Simulation summary

According to TM, FrKGaAgCl6 [F-43m] (on the lattice of FrKScAgCl6) has a calculated band gap of 1.20 eV.
According to M06-SX, In4NAs3 [No. 156] (constrained to the In4NP3 lattice) has a calculated band gap of 0.00 eV.
At the DFT-HSE06 level, C6H18I2N2Pd [No. 12] shows a calculated band gap of 2.85 eV.
At the DFT-r2SCAN level, Ni2Pd2GeSi [No. 123] shows a calculated band gap of 0.00 eV.
At the DFT-HSE06 level, NiPd2Fe [No. 123] (+1% (001) biaxial strain) shows a calculated band gap of 0.00 eV.
According to DFT-r2SCAN, HgI [No. 139] (0.5 GPa) has a calculated band gap of 1.84 eV. Experimentally, HgI (I4/mmm) has a band gap of 2.37 eV (at 300 K, by optical absorption, on a single crystal).
At the DFT-PBEsol level, CoNiFe6 [Cmmm] (+6.75% shear strain between [010] and [100]) shows a calculated band gap of 0.00 eV.
According to mBEEF, IrO2 [No. 205] (+3% (001) biaxial strain) has a calculated band gap of 0.00 eV. Experiment gives unstrained IrO2 (rutile, P42/mnm) a band gap of 0 eV (metallic, no gap).
At the DD-r2SCANH level, C18H14O2Se2 [No. 2] (+0.75% (010) biaxial strain) (remark: doubtful: the k-mesh, or the interpolation on it, may be too coarse) shows a calculated band gap of 1.30 eV.
At the DFT-PBEsol level, Fe4Co3PdB4 [No. 38] shows a calculated band gap of 0.00 eV.
According to DFT-PBEsol, wurtzite CdS [P63mc] (-2% biaxial strain in the (10-10) plane) has a calculated band gap of 1.08 eV. Experiment gives unstrained CdS (wurtzite, P63mc) a band gap of 2.5 eV (bulk).
At the MS1 level, Ru9Al [No. 187] (-0.5% (11-20) biaxial strain) shows a calculated band gap of 0.00 eV.